{"compound": "titanium(IV) oxide-II", "space_group": "Pbcn", "experiment": "TiO2 (P42/mnm): volume 10.41 Å³/atom (diffraction)", "method": "GFN1-xTB (tight binding)", "atomic volume [Å3/atom]": 9.2}
{"compound": "KMgSb", "space_group": "P4/nmm", "experiment": "volume 31.65 Å³/atom (diffraction)", "method": "r2SCAN", "atomic volume [Å3/atom]": 32.0}
{"compound": "Hg4Mg3Se2Te5", "space_group": "R3m", "method": "HSE06", "enthalpy of formation [eV atom⁻¹]": -0.64}
{"compound": "MgSn2Sb2", "space_group": "Cmc2_1", "method": "vdW-DF3-opt2", "calculated bandgap energy [eV]": 0.00}
{"compound": "AlB3N4", "space_group": "P-4m2", "system": "-1.5% uniaxial strain along [110]", "method": "PET-OMat-S (machine-learned potential)", "κ_l,avg (300 K) [W/m-K]": 200.6, "κ_ph(300 K) perpendicular to the c axis [W/m-K]": 236.1, "c-axis phonon thermal conductivity κ_ph at T = 300 K [W/m-K]": 129.5, "average lattice thermal conductivity of the isotopically pure crystal at 300 K [W/m-K]": 223.8}
{"compound": "Mg2GeS4", "space_group": "I-42m", "method": "r2SCAN+rVV10", "harmonic average of the effective mass of holes over crystal directions [m0]": 1.569}
{"compound": "Sr2Ag2PAs", "space_group": "P-6m2", "system": "at 4 GPa", "method": "optB86b-vdW", "frequency of the lowest Γ-point optical mode (negative values denote imaginary frequencies) [cm-1]": 47.64}
{"compound": "TiTaNi2Si2", "space_group": "Amm2", "method": "PBEsol", "frequency of the lowest Γ-point optical mode (negative values denote imaginary frequencies) [cm-1]": 111.5}
{"compound": "YZr2N3", "space_group": "I4/mmm", "system": "-0.5% biaxial strain in the (001) plane", "method": "r2SCAN+SOC", "DOS near E_F (about ±0.2 eV) [states/eV per atom]": 0.256, "energy relative to the unstrained structure [meV/atom]": 1.088, "mean in-plane stress (negative in compression) [GPa]": -2.726}
{"compound": "Na6O2S", "space_group": "P-31m", "method": "MACE-MPA-0 (machine-learned potential)", "bulk elastic modulus [GPa]": 26}
{"compound": "Hg3Al3S3IBr2", "space_group": "P31m", "method": "HSE03", "calculated bandgap energy [eV]": 1.19}
{"compound": "CsRbNa2S2", "space_group": "P4mm", "method": "vdW-DF2", "C13 [GPa]": 16.85, "C33 [GPa]": 31.31, "C44 [GPa]": 8.27, "Voigt-Reuss-Hill Poisson ratio ν_VRH": 0.293, "polycrystalline longitudinal sound velocity [km s⁻¹]": 3.475, "v_t (polycrystal) [km s⁻¹]": 1.879}